DFT results

With hybrid DFT (HSE06), we obtain for ordered Mg0.5Zn0.5Se (P3m1) (biaxial ε∥ = +0.8%, (0001) plane) a computed bandgap of 2.6 eV.
Calculations on ordered AlP0.75As0.25 (Cm) with r2SCAN+D3(BJ) yield a computed bandgap of 1.8 eV.
Calculations on intermetallic MnFeCo3Ni3 (P4mm) with DFT (r2SCAN) yield a computed bandgap of 0.0 eV.
With optB88-vdW, we obtain for GaB4N5 (R3m) (+2% (10-10) biaxial strain, out-of-plane dimension fixed) a computed bandgap of 2.4 eV.
With DFT (r2SCAN), we obtain for NaLaScNbO6 (C2/m) (under uniaxial strain of +3% in the [100] direction) a computed bandgap of 3.5 eV.
With TPSS, we obtain for intermetallic Zr10AlIn6Sn (P-31m) a computed bandgap of 0.0 eV.
With hybrid DFT (HSE06), we obtain for tapiolite iron(II) tantalate (ferromagnetic) a computed bandgap of 1.9 eV.
Calculations on Si3CSn2 (P3m1) (biaxial ε∥ = +1.5%, (0001) plane) with DFT (PBEsol) yield a computed bandgap of 0.0 eV.
With HSE06@PBE, we obtain for Tl2InBr3 (Cmmm) a computed bandgap of 1.7 eV.
With DFT-LDA, we obtain for HfVB2 (Pmn21) (+2.25% shear strain between [001] and [010]) a computed bandgap of 0.0 eV.
With DFT (r2SCAN), we obtain for intermetallic Nb3Mo3Co7 (R3m) (under uniaxial strain of -1% in the [0001] direction) a computed bandgap of 0.0 eV.
Calculations on strontium stannate (I4/mcm) (keeping the SrTiO3 lattice) with DFT (PBE) yield a computed bandgap of 3.2 eV. In experiments on unstrained SrSnO3 (Pnma), the band gap is 4.16 eV.
Calculations on intermetallic TiTa (Cmmm) with WC yield a computed bandgap of 0.0 eV.
With DFT (PBE), we obtain for 3C-silicon carbide (F-43m) (shear strain of +1.5% between the [001] and [110] directions) a computed bandgap of 1.3 eV. In experiments on unstrained SiC (cubic 3C zincblende, F-43m), the band gap is 2.4 eV.
Calculations on niobium phosphide (P-6m2) with vdW-DF-C09 yield a computed bandgap of 0.0 eV. As measured, NbP (non-centrosymmetric tetragonal, I41md) has a band gap of 0 eV (metallic, no gap).
Calculations on Li2TaNbO6 (R-3) (-2.4% biaxial strain in the (0001) plane) with PBEsol0 yield a computed bandgap of 5.1 eV.
Calculations on Sr2H3I (P-3m1) (-2% uniaxial strain along [1-100]) with DFT-LDA yield a computed bandgap of 1.8 eV.
Calculations on InGaPAs (P3m1) with GW (G0W0@PBE) yield a computed bandgap of 0.8 eV.
With PBE0@PBE, we obtain for Ga4Se3S (Pm) a computed bandgap of 2.4 eV.
Calculations on CuAu-ordered In0.5Ga0.5Sb (P-4m2) (biaxial ε∥ = +2%, (001) plane) with revPBE yield a computed bandgap of 0.0 eV. Experiment gives unstrained In0.5Ga0.5Sb (alloy, F-43m) a band gap of 0.43 eV.
With DFT (PBEsol), we obtain for intermetallic CeAl4 (I4/mmm) a computed bandgap of 0.0 eV.
With HSE06@PBE, we obtain for Mo2SSe3 (P2/m) a computed bandgap of 1.2 eV.
Calculations on GaAlO3 (Cm) with HSE06@PBE yield a computed bandgap of 5.0 eV. When GaAlO3 (alloy, R-3c) is measured, the band gap is 6.45 eV (film, XPS energy-loss onset).
With DFT (r2SCAN), we obtain for barium strontium titanium oxide (Ba2SrTi3O9) (Cmmm) (P = 4 GPa) a computed bandgap of 2.2 eV.
With DFT (PBEsol), we obtain for AgBSi (P6_3/mmc) (P = 10 GPa) a computed bandgap of 0.0 eV.
Calculations on Cd5S3Se2 (R3m) with DFT (r2SCAN) yield a computed bandgap of 1.1 eV.
With hybrid DFT (HSE06), we obtain for ordered MoS0.5Te1.5 (Imm2) a computed bandgap of 1.0 eV.
With GW (G0W0@PBE), we obtain for carbon (Fd-3m) (biaxial ε∥ = +3%, (110) plane) a computed bandgap of 5.2 eV. Experimentally, unstrained C (diamond, Fd-3m) has a band gap of 5.33 eV (298 K).
Calculations on alpha-magnesium sulfate (shear strain of +5.4% between the [010] and [100] directions) with HSE06@PBE yield a computed bandgap of 7.5 eV.
Calculations on wurtzite indium antimonide (P = 0.5 GPa) with DFT (PBE) yield a computed bandgap of 0.0 eV. Experimentally, InSb (zincblende, F-43m) at ambient pressure has a band gap of 0.17 eV (300 K).
Calculations on lead metagermanate (Cm) with DFT-LDA (remark: doubtful: the gap is so narrow that the bands may be crossed or inverted) yield a computed bandgap of 0.1 eV. As measured, PbGeO3 (phase not stated) has an optical gap of 3.94 eV (powder, nanostructure, flower-like microstructures of nanorods 100-300 nm wide, optical absorption edge).
With HSE03, we obtain for α-lanthanum sulfide (biaxial ε∥ = +1.5%, (001) plane) a computed bandgap of 1.4 eV. As measured, unstrained La2S3 (phase not stated) has a band gap of 2.91 eV.